We ran r²SCAN on the FePtNi2(110) surface in Pmmm, no. 47 (d_slab = 4.2 Å) and found that its magnetic moment is 1.31 μB/atom.

When a sheet of 3R-tungsten(IV) sulfide in R3m, no. 160 (3 ML) is calculated with PBE+D3(BJ) (remark: doubtful), the ionization potential is 5.16 eV. Experimentally, WS2 (R3m) has an ionisation energy of 5.74 eV (film, 1 layer).

We ran GGA-PBE on the NiZnSe2(11-20) surface in R-3m, no. 166 (d_slab = 3.6 Å) and found that its theoretical band gap is 0.00 eV.

When the BaCaF4(11-20) surface in R-3m, no. 166 (d_slab = 4.1 Å) is calculated with optB88-vdW, the ionization potential is 7.14 eV.